Task: estimate the hybrid DFT (HSE06) result for Al4NP2As [Cm].
Answer: theoretical smallest direct gap 1.104 eV and hole mass (harmonic mean over directions) 0.458 m_e

Task: estimate the r2SCAN+SOC result for BaAg2AlS4 [I222].
Answer: density of states within about 0.2 eV of the Fermi level 0.362 states/eV per atom

As measured, NaInO2 (R-3m) has a band gap of 3.9 eV (rhombohedral delafossite, powder, diffuse reflectance spectroscopy).
Task: estimate the hybrid DFT (HSE06) result for sodium indate [R-3m].
Answer: theoretical band gap 3.60 eV

Q: What does DFT (PBEsol) give for SrPtSeO6 [P312] (on the lattice of SrPtWO6) (remark: without LO-TO splitting)?
A: The highest zone-center phonon frequency is 667 cm⁻¹.